DFT (PBEsol) run on orthorhombic lanthanum orthotantalate, chlorine atom occupying an oxygen lattice site (site 2 of 4), substitution level 1/16 finished: lattice constant a = 3.925 Å, lattice constant b = 15.35 Å, lattice constant c = 5.626 Å, mean distance from the doped site to its 2 nearest neighbours = 2.494 Å, change in volume per atom = 4.550 %
PBE+D3(BJ) run on 2H-moly disulfide, chlorine atom occupying a sulfur lattice site, +3.6% biaxial strain in the (0001) plane, 1/16 doping finished: lattice constant a = 3.261 Å, lattice constant c = 11.93 Å, mean distance from the doped site to its 3 nearest neighbours = 2.526 Å, change in volume per atom = 0.044 %
r2SCAN meta-GGA run on Hf8N5 (P-4m2), phosphorus atom occupying a nitrogen lattice site (site 3 of 4), substitution level 1/10 finished: lattice constant a = 4.563 Å, lattice constant c = 9.179 Å, mean distance from the doped site to its 6 nearest neighbours = 2.399 Å, change in volume per atom = 3.917 %
r2SCAN meta-GGA run on orthorhombic chromium(III) vanadate, hafnium atom occupying a vanadium lattice site, with 16.7% hafnium finished: lattice constant a = 5.612 Å, lattice constant b = 8.301 Å, lattice constant c = 6.017 Å, mean distance from the doped site to its 4 nearest neighbours = 1.929 Å, change in volume per atom = 1.256 %
r2SCAN meta-GGA run on Au2P3 (C2/m) finished: lattice constant a = 5.888 Å, lattice constant b = 14.44 Å, lattice constant c = 4.730 Å, β of the conventional cell = 107.6 ° [expt.: a = 5.863, b = 14.439, c = 4.674 Å (X-ray diffraction, on the paper's own axes)]
DFT (PBEsol) run on ScAlO3 (scandium orthoaluminate) (R32) finished: lattice constant a = 5.068 Å, lattice constant c = 13.57 Å
DFT (PBEsol) run on C4HfNb3 (R-3m) finished: lattice constant a = 3.170 Å, lattice constant c = 31.10 Å
r2SCAN meta-GGA run on B2 BeCo, copper atom occupying a beryllium lattice site, substitution level 1/16 finished: lattice constant a = 2.598 Å, mean distance from the doped site to its 8 nearest neighbours = 2.311 Å, change in volume per atom = 2.781 %
DFT (PBE) run on CoMnSeTe (P3m1) finished: lattice constant a = 3.977 Å, lattice constant c = 5.461 Å, density = 7.115 g/cm³, mean distance to the nearest neighbour = 2.599 Å
DFT-LDA run on BNbO4 (I41/amd), W substituting for Nb, 1 in 6 finished: lattice constant a = 6.190 Å, lattice constant c = 5.427 Å, mean distance from the doped site to its 8 nearest neighbours = 2.037 Å, change in volume per atom = 0.128 %
DFT (PBEsol) run on KOSY (Pmm2), chlorine atom occupying an oxygen lattice site, with 12.5% chlorine finished: lattice constant a = 3.826 Å, lattice constant b = 4.260 Å, lattice constant c = 6.687 Å, mean distance from the doped site to its 2 nearest neighbours = 2.742 Å, change in volume per atom = 4.095 %
DFT (PBEsol) run on MoN2Ru (P63/mmc) finished: lattice constant a = 2.848 Å, lattice constant c = 11.08 Å, density = 9.605 g/cm³, mean distance to the nearest neighbour = 2.129 Å, shortest distance between two atoms = 2.107 Å
DFT (PBEsol) run on ilmenite-type MnNiO3, cadmium atom occupying a nickel lattice site, substitution level 1/8 finished: lattice constant a = 4.887 Å, lattice constant c = 13.48 Å, mean distance from the doped site to its 6 nearest neighbours = 2.199 Å, change in volume per atom = 3.057 %
PBE+D3(BJ) run on WSeS (tungsten sulfide selenide) (P-6m2), tellurium atom occupying a sulfur lattice site, substitution level 1/8 finished: lattice constant a = 3.234 Å, lattice constant c = 12.68 Å, mean distance from the doped site to its 3 nearest neighbours = 2.711 Å, change in volume per atom = 2.953 %
r2SCAN meta-GGA run on CdSb (cadmium monoantimonide) (Pbca) finished: lattice constant a = 6.543 Å, lattice constant b = 8.326 Å, lattice constant c = 8.640 Å [expt.: a = 6.471, b = 8.253, c = 8.526 Å (quoted from Almin, on the paper's own axes)]
DFT (PBEsol) run on AgCaGaSb2 (P3m1), lutetium atom occupying a calcium lattice site, substitution level 1/6 finished: lattice constant a = 4.527 Å, lattice constant c = 7.266 Å, mean distance from the doped site to its 12 nearest neighbours = 3.408 Å, change in volume per atom = -1.218 %
DFT (PBE) run on GeSn (P3m1), bismuth atom occupying a germanium lattice site (next to 4 Ge), substitution level 1/12 finished: lattice constant a = 4.458 Å, lattice constant c = 10.82 Å, mean distance from the doped site to its 4 nearest neighbours = 2.849 Å, change in volume per atom = 3.147 %
PBE+D3(BJ) run on AsAuBiCl (R3m) finished: lattice constant a = 3.851 Å, lattice constant c = 23.36 Å, density = 8.575 g/cm³, mean distance to the nearest neighbour = 2.768 Å, mean spacing of the layers = 7.786 Å
DFT (PBE) run on In2AsSb (P3m1) finished: lattice constant a = 4.526 Å, lattice constant c = 7.453 Å, density = 5.354 g/cm³, mean distance to the nearest neighbour = 2.734 Å, mean distance from As to its 4 nearest neighbours = 2.727 Å
DFT (PBE) run on MgOSe (R3), nitrogen atom occupying an oxygen lattice site (site 2 of 2), substitution level 1/8 finished: lattice constant a = 8.019 Å, mean distance from the doped site to its 4 nearest neighbours = 2.043 Å, change in volume per atom = 0.594 %
PBE+D3(BJ) run on MoS2Se2W (P3m1) finished: lattice constant a = 3.214 Å, lattice constant c = 12.41 Å
DFT (PBE) run on MgTe (magnesium telluride) (P63mc) finished: lattice constant a = 4.605 Å, lattice constant c = 15.01 Å, density = 3.660 g/cm³, mean distance to the nearest neighbour = 2.817 Å, shortest distance between two atoms = 2.815 Å [expt.: MgTe (hexagonal, P63mc): density = 3.86 g/cm³]
DFT (PBEsol) run on AlGaP2 (P-4m2) finished: lattice constant a = 3.857 Å, lattice constant c = 10.90 Å, density = 3.248 g/cm³, mean distance to the nearest neighbour = 2.361 Å, mean distance from Al to its 4 nearest neighbours = 2.365 Å
DFT (PBEsol) run on L10 CuNi (P4/mmm) finished: lattice constant a = 2.465 Å, lattice constant c = 3.545 Å
rev-vdW-DF2 run on PbS (lead monosulfide), film, in (110) orientation,, ca. 8 Å thick finished: lattice constant a = 4.245 Å, lattice constant b = 6.004 Å, mean distance to the nearest neighbour = 2.755 Å, height between the outermost atoms = 6.349 Å
DFT (PBE) run on As3Ga3In2N2 (Imm2) finished: lattice constant a = 3.878 Å, lattice constant b = 3.880 Å, lattice constant c = 26.89 Å, density = 5.677 g/cm³, mean distance to the nearest neighbour = 2.319 Å, shortest distance between two atoms = 2.153 Å
DFT (PBE) run on Al3CuHf2 (R-3m), zinc atom occupying an aluminum lattice site, substitution level 1/12 finished: lattice constant a = 5.266 Å, lattice constant c = 12.48 Å, mean distance from the doped site to its 6 nearest neighbours = 2.596 Å, change in volume per atom = -0.288 %
DFT (PBEsol) run on Zn2Mn3O8 (P63mc) finished: lattice constant a = 5.726 Å, lattice constant c = 9.226 Å
DFT (PBEsol) run on H2CdO2 (Cm), Cu substituting for Cd, 1 in 6 finished: lattice constant a = 6.486 Å, lattice constant b = 9.963 Å, lattice constant c = 3.343 Å, change in volume per atom = -3.648 %
DFT-LDA run on Ge3N8Si3 (C2) finished: lattice constant a = 9.315 Å, lattice constant b = 6.602 Å, lattice constant c = 6.542 Å
DFT (PBEsol) run on KS2Y (R-3m) finished: lattice constant a = 3.995 Å, lattice constant c = 21.76 Å, density = 3.183 g/cm³, mean distance to the nearest neighbour = 2.842 Å, mean distance from S to its 3 nearest neighbours = 2.737 Å [expt.: a = 4.022 Å (X-ray diffraction)]
r2SCAN meta-GGA run on Au2Pb (Fd-3m), antimony atom occupying a lead lattice site, substitution level 1/8 finished: lattice constant a = 8.040 Å, mean distance from the doped site to its 16 nearest neighbours = 3.359 Å, change in volume per atom = -0.201 %